When YTiC [P4/nmm] is calculated with HSE, the lowest optical phonon at the zone centre (negative if imaginary) is 122.8 cm⁻¹.
When Ba2CuAgCd2S5 [Cm] ((001) biaxial strain, ε = +0.75%) is calculated with MACE-MPA-0+D3(BJ) (machine-learned potential), the energy relative to the unstrained cell is 0.676 meV/atom and the mean in-plane stress, positive in tension is 0.611 GPa.
When Rb3KSe2 [P-4m2] is calculated with HSEsol, the calculated smallest direct gap is 2.642 eV.
When 3R-MoS2 [R3m] ([1-100]–[0001] shear strain: +3.6%) is calculated with PET-OMat-S+D3(BJ) (machine-learned potential) (remark: without LO-TO splitting), the highest zone-center phonon frequency is 452 cm-1. When unstrained MoS2 (P63/mmc) is measured, the highest zone-centre phonon is 470 cm⁻¹ (300 K, infrared reflectivity).
We ran HSE on α-PbO2-type GeO2 and found that its calculated band gap is 4.02 eV. In experiments on GeO2 (rutile, P42/mnm), the band gap is 4.68 eV.
We ran r2SCAN+SOC on Mg4Pd6SbAs [C2/m] and found that its calculated band gap is 0.00 eV.
We ran GGA-PBEsol on Tl2CdZnF6 [P4/mmm] ((001) biaxial strain, ε = +1.2%) (remark: without LO-TO splitting) and found that its highest zone-center phonon frequency is 468 cm-1.
We ran GGA-PBEsol on CoNi2Ga [P4/mmm] (-3% [001] uniaxial strain) and found that its volume is 11.0 Å³/atom.